Computed values

tetragonal rubidium calcium tantalate (#123)
functional: DFT (r2SCAN)
modulus of rigidity: 35.6 GPa
Young's modulus: 96 GPa

monoclinic Fe2Mn3O8 (#12)
functional: PBE+U
magnetization M: 0.0 μ_B/atom

hexagonal ordered K0.5Na0.5Po (#194)
functional: r2SCAN+rVV10
V/N: 40 Å³ per atom

monoclinic Hg4CsCl5 (#8)
functional: r2SCAN+rVV10
minimum optical phonon frequency at q = 0: 20 cm⁻¹
maximum zone-center phonon frequency with LO-TO splitting: 275 cm⁻¹

monoclinic sodium aurate (#12)
functional: DFT (r2SCAN)
mass per unit volume: 7.84 g/cm³
E_coh: 3.44 eV per atom

KFe2F6 (Cmmm)
functional: DFT (r2SCAN)
magnetization M: 0.0 μ_B/atom

monoclinic Cr2SrO4 (#13)
functional: r2SCAN+U
V/N: 13 Å³ per atom
experimental value: Cr2SrO4 (Pmmn): volume = 12.51 Å³/atom (diffraction)

monoclinic NH4P (#14)
functional: r2SCAN+D4
mass per unit volume: 1.23 g/cm³